According to CHGNet 0.3.0 (machine-learned potential), VPbO2 in R-3m has a mean atomic volume of 15 Å³ per atom.
According to HSE06 hybrid DFT, AgNb₈ in I4/mmm, no. 139 (-0.5% equibiaxial strain in (001)) has a mean atomic volume of 18 Å³ per atom.
At the AM05 level, Co₃Si in Pm3̄m, no. 221 (+1.5% equibiaxial strain in (111)) shows a mean atomic volume of 10 Å³ per atom.
At the WC level, Ga₅CuHf in P4/mmm, no. 123 shows a mean atomic volume of 17 Å³ per atom.
According to HSE06 hybrid DFT, LiNaTeO₄ in I4̄, no. 82 has a mean atomic volume of 17 Å³ per atom.
According to DFT-LDA, TlPtTiLi in F4̄3m, no. 216 has a mean atomic volume of 16 Å³ per atom.
At the PET-OMAD-S+D3(BJ) (machine-learned potential) level, ZrAs₂O₆F₂ in P3̄m1, no. 164 (pressure: 8 GPa) shows a mean atomic volume of 12 Å³ per atom.
At the r2SCAN meta-GGA level, titanium arsenide in P6̄m2, no. 187 (-3% equibiaxial strain in (0001)) shows a mean atomic volume of 17 Å³ per atom.
According to PET-OMAD-S (machine-learned potential), Ga₄As₂BiP in I4̄, no. 82 has a mean atomic volume of 24 Å³ per atom.
At the BEEF-vdW level, Ir₄Zr₃HfAs₄ in P4̄3m, no. 215 shows a mean atomic volume of 20 Å³ per atom.
According to PET-MAD-S 1.6 (machine-learned potential), Mo₂ZrC₂ in Immm, no. 71 has a mean atomic volume of 13 Å³ per atom.
According to PET-OMAD-S (machine-learned potential), Al₂InP₃ in Imm2, no. 44 (pressure: 3 GPa) has a mean atomic volume of 21 Å³ per atom.
At the r2SCAN meta-GGA level, cesium magnesium bromide in P6₃/mmc, no. 194 shows a mean atomic volume of 33 Å³ per atom.
According to DFT-LDA, hcp Fe in P63/mmc has a mean atomic volume of 10 Å³ per atom. In the lab, Fe (Im-3m) shows a volume of 11.78 Å³/atom (298 K, diffraction).
According to r2SCAN meta-GGA, Cd₂SrGeSi in Fmm2, no. 42 has a mean atomic volume of 23 Å³ per atom.
According to SevenNet-l3i5 (machine-learned potential), ZnPt₃V₂ in P4/mmm, no. 123 (uniaxial strain ε = +1.5% along [001]) has a mean atomic volume of 14 Å³ per atom.